Calculated properties

Ca2SbBr (space group R-3m) (using the Sr2SbBr cell parameters) was studied in mBEEF, where its computed band gap equals 1.90 eV. K2AuBi (space group Cmcm) was studied in r²SCAN, where its density equals 5.650 g/cm³, its mean distance to the nearest neighbour equals 3.132 Å, its lattice constant a equals 10.71 Å, its lattice constant b equals 7.860 Å, its lattice constant c equals 6.758 Å and its mean distance from K to its 2 nearest neighbours equals 3.516 Å. When it is measured, a = 10.632 Å (single crystal, single-crystal X-ray diffraction, on the paper's own axes). Within PET-OMat-S (machine-learned potential), In2AlNAs2 (space group I-4m2) ((001)-plane biaxial strain: +0.5%) is found to have a volume of 22.6 Å³/atom. TiTaSb (space group I4/mmm) (+3.6% shear strain between [001] and [110]) was studied in HSE06, where its density of states within about 0.2 eV of the Fermi level equals 0.414 states/eV per atom, its energy relative to the unstrained cell equals 2.902 meV/atom and its shear stress equals 1.353 GPa.